DFT results

Task: estimate the HSEsol result for a 2D sheet of massicot (PbO) (4-layer).
Answer: calculated energy band gap 3.0 eV
Experimentally, bulk PbO (Pbcm) has a band gap of 2.7 eV (at an unstated temperature).

Q: What does GGA-PBE give for the (110) face of B2 AlCo (space group Pm-3m, #221) (slab thickness = 18.1 Å)?
A: The calculated energy band gap is 0.0 eV.
Measurements on bulk AlCo (Pm-3m) find a band gap of 0 eV (metallic, no gap).

Task: estimate the GGA-PBE result for the (110) face of zinc-blende InP (space group F-43m, #216) (slab thickness = 4.2 Å).
Answer: calculated energy band gap 1.8 eV
When bulk InP (F-43m) is measured, the band gap is 1.35 eV (300 K).

Task: estimate the r²SCAN result for the (010) face of Al2AsN (space group Cm, #8) (slab thickness = 5.4 Å).
Answer: calculated energy band gap 1.5 eV